First-principles data

TaVMoO8 [No. 8], -1.5% biaxial strain in the (010) plane; MACE-MPA-0 (machine-learned potential); cell volume per atom 13.6 Å^3/atom
nickel (Ni) [No. 139]; PET-OMat-S (machine-learned potential) (remark: doubtful: the cell is unstable against strain in DFT); single-crystal elastic constant C11 168.5 GPa; single-crystal elastic constant C12 243.7 GPa; single-crystal elastic constant C13 171.3 GPa; single-crystal elastic constant C33 299.8 GPa; single-crystal elastic constant C44 137.0 GPa
MoCoCdAl9 [No. 187]; PBE+rVV10L (remark: doubtful: the average over energy may be far from the value at the Fermi level itself, and can even change the other way); average DOS within approximately ±0.4 eV of the Fermi level 0.475 states/eV per atom
Ru3Co [No. 187]; DFT (PBE); average DOS within approximately ±0.2 eV of the Fermi level 0.887 states/eV per atom; average Fermi velocity 4.750 10⁵ m/s; spin polarization around the Fermi energy -12.68 %; maximum site-projected spin moment 1.219 Bohr magnetons
ordered AlAs0.5Sb0.5 [No. 156]; r²SCAN+D3(BJ); direction-averaged hole mass mh (harmonic mean) 0.266 m_e
PbSi4C4Sn [No. 156], on the lattice of GeSi4C4Sn; DFT (r2SCAN); average DOS within approximately ±0.2 eV of the Fermi level 0.270 states/eV per atom
gadolinium scandium oxide (GdScO3) [No. 156]; DFT (r2SCAN); magnetic moment per atom 1.40 μB/atom
Ti3Co3Ge2Si [No. 174]; LAK; average DOS within approximately ±0.2 eV of the Fermi level 0.664 states/eV per atom
Mg3NAs [No. 62]; PW91 (remark: doubtful: differences from other cells or methods may come from unequal k-meshes, smearings or other settings); CBM effective mass 0.11 m_e
RhCo [No. 156]; DFT (PBE); average DOS within approximately ±0.2 eV of the Fermi level 1.264 states/eV per atom; average Fermi velocity 2.983 10⁵ m/s; spin polarization around the Fermi energy -10.19 %; maximum site-projected spin moment 1.777 Bohr magnetons
ScSbSe2Te, 2D slab, +1% biaxial strain in its plane; DFT (LDA); frequency of the lowest Γ-point optical mode (negative values denote imaginary frequencies) 52.26 cm-1
CoNiAl2 [No. 123]; SCAN; magnetic moment per atom 0.20 μB/atom
ordered WSe0.5Te1.5 [No. 164], P-3m1 order with 5% unlike pairs; HSEsol (remark: doubtful: it includes the strain energy of another functional's geometry); ΔE relative to the P3m1 ordered structure (20% unlike pairs) 0.892 meV per atom
Ag6STeBr2 [C2]; DFT (PBE) (remark: doubtful); direction-averaged hole mass mh (harmonic mean) 0.261 m_e
NbMnN [No. 109]; PET-OMat-S (machine-learned potential) (remark: doubtful: it relaxed to a cell whose proportions differ from the given one's by over 8%; without LO-TO splitting); top zone-centre optical mode 607 cm-1
Mn6IrPt [No. 187]; PW91; average DOS within approximately ±0.2 eV of the Fermi level 0.759 states/eV per atom
TaV3O8 [No. 38], -0.5% uniaxial strain along [010]; DFT (PBEsol); average DOS within approximately ±0.4 eV of the Fermi level 0.404 states/eV per atom; spin polarization around the Fermi energy 79.70 %; maximum site-projected spin moment 1.615 Bohr magnetons; elastic strain energy 0.152 meV per atom; uniaxial normal stress (compression negative) -0.750 GPa
Rh [Fm-3m], at 7.5 GPa; DFT (PBE); cell volume per atom 13.7 Å^3/atom [measured: Rh (Fm-3m) at ambient pressure: volume 13.75 Å³/atom (diffraction)]
Hf2ZrTiO8 [No. 10]; DFT (r2SCAN); cell volume per atom 12.0 Å^3/atom
TiCrC2 [R-3m], +1.6% biaxial strain in the (11-20) plane; SevenNet-l3i5 (machine-learned potential); cell volume per atom 9.4 Å^3/atom
Ti4AlN3 [P63/mmc], -1.5% uniaxial strain along [0001]; PET-MAD-S 1.6+D3(BJ) (machine-learned potential); elastic strain energy 2.519 meV per atom; uniaxial normal stress (compression negative) -4.769 GPa
cubic SrNbO3; MACE-MPA-0 (machine-learned potential); enthalpy of formation -2.91 eV atom⁻¹
PbSi4CGe4 [Imm2], +3% biaxial strain in the (001) plane; LAK; average DOS within approximately ±0.2 eV of the Fermi level 0.115 states/eV per atom
Ba4CoTaO8 [No. 65]; PBE+U; enthalpy of formation -2.95 eV atom⁻¹